## monoclinic ordered Ba3.75Ca0.25OF6 in Cm
r2SCAN meta-GGA results
volume: 21.0 Å³ per atom

## ZrTiTe4 in P2/m
optB86b-vdW results
volume: 28.1 Å³ per atom

## tetragonal Ga3Nb5 in I4/mcm
revTPSS results
volume: 16.5 Å³ per atom
lab value: volume 16.78 Å³/atom (diffraction)

## double perovskite La2MgO6Ti
r²SCAN+U results
volume: 12.2 Å³ per atom
lab value: volume 12.10 Å³/atom (diffraction)

## beta-BrNZr
r²SCAN+rVV10 results
volume: 18.7 Å³ per atom
lab value: BrNZr (Pmmn): volume 21.37 Å³/atom (diffraction)

## monoclinic ordered SnTe0.25Se0.75 in Pm
r²SCAN+rVV10 results
volume: 28.6 Å³ per atom

## cubic Ge4Na15 in I-43d
r2SCAN meta-GGA results
volume: 26.2 Å³ per atom

## orthorhombic Ga10N20PTi40 in Amm2, no spin
r2SCAN meta-GGA results
volume: 12.5 Å³ per atom

## orthorhombic Ag2F7GaZn in Imma
r2SCAN meta-GGA results
volume: 13.2 Å³ per atom

## monoclinic Au3MgSr3 in C2/m
r2SCAN meta-GGA results
volume: 28.4 Å³ per atom

## 6H-Ba3Fe2O9W
r2SCAN meta-GGA results
volume: 13.5 Å³ per atom

## Sr8BiZr7O24 in P-1
r²SCAN0 results
volume: 13.9 Å³ per atom

## rhombohedral Se2V in R3m
r²SCAN+rVV10 results
volume: 20.5 Å³ per atom

## AgSbTe in C2/m
r2SCAN meta-GGA results
volume: 29.6 Å³ per atom

## tetragonal Ba7O32ScW8 in I-4
B3LYP results
volume: 16.9 Å³ per atom

## tetragonal Be2CuGaS4 in I-42m
PBE0 results
volume: 16.5 Å³ per atom

## YCoSn in Pnma
r²SCAN+rVV10 results
volume: 20.8 Å³ per atom

## tetragonal BaFGaO4Sr2 in I4/mcm
r2SCAN meta-GGA results
volume: 15.1 Å³ per atom

## GaAl3As4 in I-42m
r²SCAN+rVV10 results
volume: 22.7 Å³ per atom

## Y3AsTe2 in I4/mmm
r²SCAN+rVV10 results
volume: 27.5 Å³ per atom

## rhombohedral CsHoTe2 in R-3m, no spin
r²SCAN+rVV10 results
volume: 38.3 Å³ per atom

## tetragonal ordered Mg0.5Hg0.5Se in P-4m2
r²SCAN+rVV10 results
volume: 27.4 Å³ per atom

## cubic GaN
r²SCAN+rVV10 results
volume: 11.3 Å³ per atom
lab value: GaN (P63mc): volume 11.52 Å³/atom (diffraction)

## HfZrRh2 in Fm-3m
r2SCAN meta-GGA results
volume: 17.4 Å³ per atom

## tetragonal CoSc4Zn3 in P4/mmm
r2SCAN meta-GGA results
volume: 17.8 Å³ per atom

## AsS in Pbcn
r²SCAN+rVV10 results
volume: 22.3 Å³ per atom
lab value: AsS (P21/c): volume 24.95 Å³/atom (293 K, diffraction)

## orthorhombic C2O4Rb2 in Pbam
r2SCAN meta-GGA results
volume: 16.1 Å³ per atom
lab value: volume 16.09 Å³/atom (diffraction)

## Mn24Ni5 in C2
r2SCAN meta-GGA results
volume: 13.4 Å³ per atom

## tetragonal As32Be15InSi16 in I-4
r2SCAN meta-GGA results
volume: 19.2 Å³ per atom

## B2 ScCd in Pm-3m
r2SCAN meta-GGA results
volume: 21.8 Å³ per atom

## CsCl-type LiMg
r2SCAN meta-GGA results
volume: 20.2 Å³ per atom

## orthorhombic AgPb4 in Ccce
r2SCAN meta-GGA results
volume: 29.1 Å³ per atom